Calculated properties

Formula; Space group; Method; Volume per atom [Å^3/atom]; expt.
BaTeS; P21/m; HSE06+D3; 33.2; -
Br1 Cl3 Fr1 K2 Rb1; #6; r2SCAN; 37.1; -
Be1 Hg3 Te4; #121; r2SCAN; 31.7; -
Sr2RuGa3; P63/mmc; PET-OMAD-S (machine-learned potential); 20.9; -
Co2Si3; P-3m1; r2SCAN; 11.6; -
As1 Sb2 Te2; #12; rev-vdW-DF2; 29.9; -
As2 Ba1 Li4; #166; PBEsol; 20.1; -
C1 Co1 Cr2 Ir1; #12; PBEsol; 10.4; -
B2 VRu; Pm-3m; r2SCAN+SOC; 13.3; volume = 13.50 Å³/atom (diffraction)
Cr2 O6 Y1; #162; PET-OMat-S (machine-learned potential); 11.8; -
ZrPtGa; P-62m; PET-MAD-S 1.6 (machine-learned potential); 17.6; -
Co7 V3; #12; r2SCAN+rVV10; 10.6; -